manganous oxide [No. 131] / GGA-PBE (remark: not the ground state) / V/N: 11.7 Å^3/atom [experiment: MnO (Fm-3m): volume = 10.99 Å³/atom (diffraction)]
NaYF4 [R-3m] / HSE06@PBE / theoretical lowest direct band-gap energy E_dir: 8.835 eV
Pb2BaS3 [No. 164] / GGA-PBEsol / E_f: -1.07 eV/atom
FeMgO2 [No. 166], +3% uniaxial strain along [1-100] / GGA-PBE / net magnetic moment μ: 1.00 μ_B/atom
Co11Ti5 [No. 99] / GGA-PBEsol / E_f: -0.25 eV/atom
Ni4GeSi3 [No. 146] / PET-OMat-S (machine-learned potential) / arithmetic mean of the Voigt and Reuss shear moduli: 34.66 GPa / VRH Young's modulus: 97.11 GPa / stiffness matrix element C11: 231.2 GPa / stiffness matrix element C12: 130.7 GPa / stiffness matrix element C13: 136.1 GPa / stiffness matrix element C33: 201.9 GPa
NiCsSiO4 [No. 159] / PBE+U / a-axis length: 5.492 angstrom / unit cell dimension c: 9.133 angstrom
Pb2ZrTiO6 [P4mm], -2.4% biaxial strain in the (100) plane / CHGNet 0.3.0 (machine-learned potential) / strain-induced change in total energy: 7.101 meV/atom / mean in-plane stress σ∥ (positive = tensile): -3.171 GPa